Calculated properties

Experiment gives unstrained PbHfO3 (Pbam) a volume of 13.97 Å³/atom (diffraction). At the LDA level, lead hafnate [No. 160] (+1% biaxial strain in the (0001) plane) shows an atomic volume of 14 A^3/atom.
At the MACE-MPA-0 (machine-learned potential) level, B2 W0.5Mo0.5 [No. 221] shows a modulus of rigidity (Hill average) of 138.8 GPa, an aggregate Young's modulus Y (VRH) of 366.9 GPa, an energy relative to the Cmme phase of 1.53 meV/atom, a Hill-averaged Poisson ratio of 0.322, a polycrystalline longitudinal sound velocity of 6.003 km s⁻¹ and an isotropic aggregate VS of 3.076 km s⁻¹.
At the PBEsol level, CuZnCr4O8 [No. 119] (+3.6% biaxial strain in the (100) plane) shows an atomic volume of 10 A^3/atom.
According to PET-MAD-S 1.6 (machine-learned potential), AuCu3Sn4 [No. 5] has a lowest Γ-point phonon frequency excluding acoustic modes (imaginary reported as negative) of 48.74 cm⁻¹.
At the LDA level, PbGe2Si5 [No. 160] shows a calculated energy gap of 0.0 eV.
At the SCAN level, ordered Mg0.25Zn0.75S [No. 156] (remark: doubtful: it includes the strain energy of another functional's geometry) shows an enthalpy of formation of -1.1 eV atom⁻¹.
According to PET-OMat-S+D3(BJ) (machine-learned potential), BiSb3Se6 [No. 160] (-4.5% biaxial strain in the (0001) plane) has an energy difference ΔE with respect to the unstrained lattice of 24.32 meV/atom and an average in-plane normal stress (+ tensile, − compressive) of -3.263 GPa.
At the PBEsol level, lanthanum scandate [No. 156] (remark: without LO-TO splitting) shows a highest Γ-point phonon frequency of 576 cm⁻¹.
When SnO2 (rutile, P42/mnm) is measured, the highest zone-centre phonon is 782 cm⁻¹ (single crystal, B2g, Raman active). According to PBEsol, SnO2 [P42/nmc] (remark: doubtful: two programs disagree under PBEsol; without LO-TO splitting) has a highest Γ-point phonon frequency of 703 cm⁻¹.
According to HSE06@PBE, Pb3HfZr2S9 [No. 156] has a calculated minimum direct energy gap of 1.960 eV.
According to PBE, Pb [Im-3m] (remark: doubtful: the cell is unstable against strain in DFT) has an elastic stiffness constant C11 of 24.00 GPa, an elastic stiffness constant C12 of 46.04 GPa and an elastic stiffness constant C44 of 17.05 GPa.
In the lab, SbO2 (C2/c) shows a = 12.057, b = 4.835, c = 5.384 Å (single crystal, single-crystal X-ray diffraction, on the paper's own axes). In the lab, unstrained SbO2 (cervantite, Pna21) shows a density of 6.64 g/cm³ (synthetic). According to PBEsol, clinocervantite (antimony tetroxide) (-3% uniaxial strain along [100]) has a unit-cell parameter a of 11.71 Å, a unit cell dimension b of 4.912 Å, a cell parameter along the c axis of 5.430 Å, a D_calc of 6.768 g/cm3, a mean NN distance of 1.995 Å and a shortest Sb nearest-neighbour distance of 1.975 Å.
At the PBE+D3 level, β-silicon nitride (+1.5% uniaxial strain along [0001], other dimensions held) shows a directional harmonic mean hole mass ⟨1/mh*⟩⁻¹ of 0.974 m_0.
According to rev-vdW-DF2, Ge2SbGaTe5 [No. 156] (+1% biaxial strain in the (0001) plane) has an atomic volume of 29 A^3/atom.
In experiments on SrNbO3 (Pnma), the volume is 13.07 Å³/atom (diffraction). According to PBE, cubic perovskite SrNbO3 [Pm-3m] has an atomic volume of 13 A^3/atom.
At the PBEsol level, Si2GeO6 [No. 21] (+3% biaxial strain in the (100) plane) shows a unit-cell parameter a of 5.019 Å, a unit cell dimension b of 9.356 Å, a cell parameter along the c axis of 5.866 Å, a D_calc of 2.711 g/cm3, a mean NN distance of 1.649 Å and a strain along the (100) plane normal of -2.970 %.
According to r2SCAN, CsRbSnBrI5 [Imm2] (remark: doubtful) has a directional harmonic mean hole mass ⟨1/mh*⟩⁻¹ of 0.886 m_0.
According to PBEsol+D3(BJ), ScGaO3 [No. 155] (at 16 GPa) has an average electron effective mass of 0.54 m_0.
According to LDA, orthorhombic lanthanum vanadite has a net magnetic moment μ of 0.4 Bohr magnetons per atom.
At the r2SCAN level, silver bifluoride [No. 166] (on the lattice of NaHF2) shows a lowest Γ-point phonon frequency excluding acoustic modes (imaginary reported as negative) of 137.0 cm⁻¹, an average high-frequency dielectric constant of 2.519 and a zero-frequency electronic refractive index (directional average) of 1.587.
According to PBE, Mg2GeSiO6 [No. 9] (+3.6% uniaxial strain along [010], other dimensions held) has an energy difference ΔE with respect to the unstrained lattice of 5.069 meV/atom and a longitudinal stress in uniaxial tension (+) or compression (−) of 3.984 GPa.
At the PBEsol level, ordered Hf0.5Zr0.5O2 [No. 12] shows a calculated energy gap of 4.1 eV.
At the rev-vdW-DF2 level, lead titanate [No. 221] (on the lattice of PbSnO3) shows a calculated minimum direct energy gap of 1.735 eV.
At the PBEsol level, YbMg2Sb2 [P-3m1] (+1.5% biaxial strain in the (0001) plane) (remark: 4f levels left out) shows an energy difference ΔE with respect to the unstrained lattice of 3.737 meV/atom and an average in-plane normal stress (+ tensile, − compressive) of 1.429 GPa.
At the r2SCAN level, Y3InGa2N6 [No. 156] shows an average electron effective mass of 0.21 m_0.
At the rigid-ion Morse (force field) level, BaSrZr2O6 [No. 25] (+3% uniaxial strain along [001], other dimensions held) (remark: doubtful) shows an energy difference ΔE with respect to the unstrained lattice of 13.90 meV/atom and a longitudinal stress in uniaxial tension (+) or compression (−) of 9.546 GPa.
According to PET-OMAD-S (machine-learned potential), InSbPAs [Pmm2] has a lowest Γ-point phonon frequency excluding acoustic modes (imaginary reported as negative) of -128.7 cm⁻¹.
According to EAM (force field), FeCoPtNi [Pmmm] (+2.4% biaxial strain in the (010) plane) has an atomic volume of 12 A^3/atom.
At the PET-MAD-S 1.6 (machine-learned potential) level, Nb3N2 [R-3m] (+1% biaxial strain in the (0001) plane) shows an atomic volume of 13 A^3/atom.
According to PBE, titanium orthosilicate [No. 65] has an enthalpy of formation of -2.8 eV atom⁻¹.
At the LDA level, HfZr2VTe8 [No. 156] shows a net magnetic moment μ of 0.1 Bohr magnetons per atom.
According to PBE, MgZnW2O8 [No. 3] (at 8 GPa) has a unit-cell parameter a of 4.652 Å, a unit cell dimension b of 5.667 Å, a cell parameter along the c axis of 4.910 Å, a D_calc of 7.510 g/cm3, a mean NN distance of 1.877 Å and a shortest Zn nearest-neighbour distance of 2.010 Å.